Calculated properties

Sb3Se2 (space group R-3m), (0001) plane strained biaxially by -1.2%; GAM; lowest zone-center optical phonon frequency (negative if imaginary) 10.30 cm-1
Na3Sr3AsSb2 (space group P-62m), at 4.5 GPa; vdW-DF2; lowest zone-center optical phonon frequency (negative if imaginary) 93.32 cm-1
LaHf2NbO8 (space group I-4); DFT-PBEsol; lowest zone-center optical phonon frequency (negative if imaginary) 67.19 cm-1; relative permittivity εr (electronic contribution, averaged over directions) 5.215; static refractive index n(0) averaged over directions 2.284; birefringence (ne − no) -0.041
ZrNbSi (space group Ima2); DFT-PBEsol; lowest zone-center optical phonon frequency (negative if imaginary) 142.9 cm-1; λe-ph 0.363; electron mean free path λ (300 K) 5.518 nm
tetragonal YC2 (space group I4/mmm), +2% biaxial strain in the (001) plane, other dimensions held; hybrid DFT (HSE06); lowest zone-center optical phonon frequency (negative if imaginary) 298.5 cm-1
Cs2CaCdSb2 (space group P-4m2); N12; lowest zone-center optical phonon frequency (negative if imaginary) 47.30 cm-1
Ta4ZrRh (space group P4/mmm); DFT-PBEsol; lowest zone-center optical phonon frequency (negative if imaginary) 67.17 cm-1; phonon-limited basal-plane resistivity at 300 K 28.96 uOhm cm; c-axis resistivity due to electron-phonon scattering at 300 K 51.95 uOhm cm; λe-ph 0.871; electron mean free path λ (300 K) 2.720 nm
Hf2GaSb3 (space group P-4m2), at 6 GPa; hybrid DFT (HSE06); lowest zone-center optical phonon frequency (negative if imaginary) 85.95 cm-1
Sr2AlNbO6 (space group I4/m); DFT-PBEsol; lowest zone-center optical phonon frequency (negative if imaginary) 17.98 cm-1; relative permittivity εr (electronic contribution, averaged over directions) 4.637; static refractive index n(0) averaged over directions 2.153; birefringence (ne − no) 0.001
InNbO4 (space group Pnc2), +2.4% biaxial strain in the (001) plane; DFT (r2SCAN); lowest zone-center optical phonon frequency (negative if imaginary) 123.0 cm-1; relative permittivity εr (electronic contribution, averaged over directions) 4.921; static refractive index n(0) averaged over directions 2.218
Pd3Zn2Al (space group Cmmm), on the lattice of Cu3Zn2Al; PET-OMat-S (machine-learned potential); lowest zone-center optical phonon frequency (negative if imaginary) 65.19 cm-1
Fe4Al3 (space group I4/mmm), +3% uniaxial strain along [001]; MEAM (force field); lowest zone-center optical phonon frequency (negative if imaginary) 98.51 cm-1
ZrIr2Zn (space group P4/mmm); SevenNet-0 (machine-learned potential); lowest zone-center optical phonon frequency (negative if imaginary) 79.47 cm-1
AlNiCu (space group Imma); PET-OMat-S (machine-learned potential); lowest zone-center optical phonon frequency (negative if imaginary) -80.40 cm-1
SnCd4Se2Te3 (space group Cm), lattice parameters set to SnGe4Se2Te3 values; DFT (r2SCAN) (remark: doubtful: the cells may differ in a second way, such as a distortion that only some of them made, so their differences needn't come from the stated change); lowest zone-center optical phonon frequency (negative if imaginary) -27.88 cm-1
Ti3Ir2NiZnAl2 (space group Amm2); MACE-MPA-0 (machine-learned potential); lowest zone-center optical phonon frequency (negative if imaginary) 65.83 cm-1
BiSbS3 (space group Pmn21), on the lattice of BiSbSe3; r²SCAN+D3(BJ); lowest zone-center optical phonon frequency (negative if imaginary) -36.14 cm-1
Hf3TiRh2 (space group P4mm), -2.25% biaxial strain in the (001) plane, other dimensions held; DFT-PBEsol; lowest zone-center optical phonon frequency (negative if imaginary) 73.40 cm-1
Hf2Zr2Al3 (space group P6/mmm); hybrid DFT (HSE06); lowest zone-center optical phonon frequency (negative if imaginary) 113.0 cm-1
Pt6AgSb (space group Fm-3m); DFT (r2SCAN); lowest zone-center optical phonon frequency (negative if imaginary) 12.27 cm-1
Mg3STe2 (space group P-3m1), +1% biaxial strain in the (10-10) plane; hybrid DFT (HSE06); lowest zone-center optical phonon frequency (negative if imaginary) 62.30 cm-1
BeHg4Se5 (space group I-4); DFT (r2SCAN); lowest zone-center optical phonon frequency (negative if imaginary) 22.91 cm-1
Mg2KInS4 (space group I-42m); DFT-PBEsol; lowest zone-center optical phonon frequency (negative if imaginary) 83.51 cm-1; relative permittivity εr (electronic contribution, averaged over directions) 4.670; static refractive index n(0) averaged over directions 2.161; birefringence (ne − no) -0.048
MgHg2ZnSe4 (space group R3m), +2.4% uniaxial strain along [0001]; GAM; lowest zone-center optical phonon frequency (negative if imaginary) 21.35 cm-1
ordered chalcopyrite ZnSnP2, +1.5% uniaxial deformation along [110]; DFT-PBEsol; lowest zone-center optical phonon frequency (negative if imaginary) 80.25 cm-1; mean phonon thermal conductivity κph at a temperature of 300 K 37.18 W m⁻¹ K⁻¹; lattice thermal conductivity perpendicular to the c axis at 300 K 36.45 W m⁻¹ K⁻¹; lattice contribution to the c-axis thermal conductivity at 300 K 38.64 W m⁻¹ K⁻¹; directionally averaged lattice thermal conductivity at 300 K without isotope scattering 42.70 W m⁻¹ K⁻¹ [measured: unstrained ZnSnP2 (I-42d): thermal conductivity 4.2 W/(m K) (polycrystal, 300 K, flash thermal diffusivity)]
Ta2Nb2CN3 (space group Pmm2); DFT-PBEsol; lowest zone-center optical phonon frequency (negative if imaginary) 119.0 cm-1; λe-ph 0.308; electron mean free path λ (300 K) 5.858 nm
TiMoS4 (space group R3m); rVV10; lowest zone-center optical phonon frequency (negative if imaginary) 30.96 cm-1
Hg2SSe (space group P3m1); PET-OMat-S (machine-learned potential); lowest zone-center optical phonon frequency (negative if imaginary) 23.92 cm-1
Al7As2Sb5 (space group R3m), +2% uniaxial strain along [11-20], other dimensions held; DFT-PBEsol; lowest zone-center optical phonon frequency (negative if imaginary) 30.93 cm-1
AuAlS2 (space group I-42d); DFT-PBEsol; lowest zone-center optical phonon frequency (negative if imaginary) -29.79 cm-1
In2AlGaAs2Sb2 (space group Pm); PET-OMAD-S (machine-learned potential); lowest zone-center optical phonon frequency (negative if imaginary) 40.98 cm-1
SICl (space group P1), lattice parameters set to SeICl values; r²SCAN+D3(BJ); lowest zone-center optical phonon frequency (negative if imaginary) 31.06 cm-1